First-principles data

r2SCAN0 run on rocksalt barium sulphide finished: volume = 32.9 Å³ per atom [measured: volume 32.58 Å³/atom (diffraction)]
RPBE run on wurtz-kesterite Li2ZnSnSe4 finished: volume = 26.8 Å³ per atom [measured: volume 24.45 Å³/atom (296 K, diffraction)]
HSE06+D3 run on MgAgAs-type ErPdSb finished: volume = 21.9 Å³ per atom
PBE0 run on rocksalt table salt finished: volume = 22.5 Å³ per atom [measured: volume 22.42 Å³/atom (295 K, diffraction)]
vdW-DF3-opt2 run on Li3NiCoMnO6 (C2) finished: volume = 8.3 Å³ per atom
vdW-DF-cx run on Sc5Ga3 (P63/mcm) finished: volume = 20.4 Å³ per atom
DFT-r2SCAN run on CsTbCdSe3 (Cmcm) finished: volume = 32.2 Å³ per atom [measured: volume 31.23 Å³/atom (153 K, diffraction)]
BEEF-vdW run on cubic Ba4Cu3Ge20 (barium copper germanide) (Pm-3n) finished: volume = 24.0 Å³ per atom [measured: volume 22.53 Å³/atom (diffraction)]
vdW-DF2 run on orthorhombic lanthanum orthoferrite finished: volume = 13.1 Å³ per atom [measured: volume 12.11 Å³/atom (diffraction)]
rev-vdW-DF2 run on orthorhombic RbSb (rubidium antimonide) (P2_12_12_1) finished: volume = 42.2 Å³ per atom [measured: volume 42.17 Å³/atom (diffraction)]
r2SCAN+D3 run on SrFe2As2 (I4/mmm) finished: volume = 19.5 Å³ per atom [measured: volume 19.04 Å³/atom (diffraction)]
DFT-HSE06 run on monoclinic Ba6SbB3S12 (P2_1/c) finished: volume = 26.1 Å³ per atom [measured: volume 25.59 Å³/atom (293 K, diffraction)]
vdW-DF3-opt2 run on orthorhombic BaLa2In2Se7 (barium lanthanum indium selenide) (Pbam) finished: volume = 27.3 Å³ per atom
DFT-HSE06 run on tetragonal perovskite barium titanium oxide finished: volume = 12.9 Å³ per atom [measured: volume 12.81 Å³/atom (298 K, diffraction)]
DFT (LDA) run on CsCl-type nickel monoaluminide finished: volume = 11.4 Å³ per atom [measured: volume 11.96 Å³/atom (diffraction)]
DFT-r2SCAN run on tetragonal thulium nickel borocarbide (I4/mmm) finished: volume = 10.5 Å³ per atom
DFT-HSE06 run on monoclinic AsSeI (P2_1/c) (remark: it relaxed far from the starting structure) finished: volume = 35.8 Å³ per atom [measured: volume 30.09 Å³/atom (diffraction)]
HSE06+D3 run on ZnMoO4 (P-1) (remark: D3 may have made this false) finished: volume = 14.1 Å³ per atom [measured: volume 14.27 Å³/atom (diffraction)]
PBE+D3 run on tetragonal Ta5Ge3 (tantalum germanide) (I4/mcm) finished: volume = 16.3 Å³ per atom
rev-vdW-DF2 run on antifluorite dimagnesium stannide (Fm-3m) finished: volume = 25.9 Å³ per atom [measured: volume 25.80 Å³/atom (diffraction)]
MACE-MPA-0 (a learned potential that was trained on PBE), at its own relaxed structure and not DFT's run on CoSn-type RhPb finished: volume = 21.6 Å³ per atom [measured: volume 20.61 Å³/atom (diffraction)]
DFT (LDA) run on monoclinic Na2CdGe2Se6 (Cc) finished: volume = 25.8 Å³ per atom [measured: volume 27.11 Å³/atom (296 K, diffraction)]
OFR2 run on MnPS3 (C2/m) finished: volume = 20.6 Å³ per atom
B3LYP run on orthorhombic Ag2PdO2 (silver palladium oxide) (Immm) finished: volume = 15.1 Å³ per atom [measured: volume 13.56 Å³/atom (diffraction)]
revPBE run on tetragonal zinc antimonate (P4_2/mnm) finished: volume = 12.1 Å³ per atom [measured: volume 11.19 Å³/atom (diffraction)]
revPBE run on zincblende indium(III) phosphide finished: volume = 27.0 Å³ per atom [measured: volume 25.41 Å³/atom (diffraction)]
SCAN run on β-selenium(IV) chloride finished: volume = 27.8 Å³ per atom [measured: volume 27.18 Å³/atom (diffraction)]
revPBE run on orthorhombic tungsten telluride (remark: it relaxed far from the starting structure) finished: volume = 39.7 Å³ per atom
optB86b-vdW run on Cs2Sb (Pnma) finished: volume = 46.6 Å³ per atom [measured: volume 46.27 Å³/atom (diffraction)]
revPBE run on wurtzite-stannite Cu2MgSiS4 finished: volume = 19.6 Å³ per atom [measured: volume 18.83 Å³/atom (293 K, diffraction)]
B3LYP run on forsterite (Mg2SiO4) (Pnma) finished: volume = 10.5 Å³ per atom [measured: volume 10.37 Å³/atom (295 K, diffraction)]
revPBE+D3 run on chalcopyrite copper indium selenide finished: volume = 24.1 Å³ per atom [measured: volume 24.24 Å³/atom (diffraction)]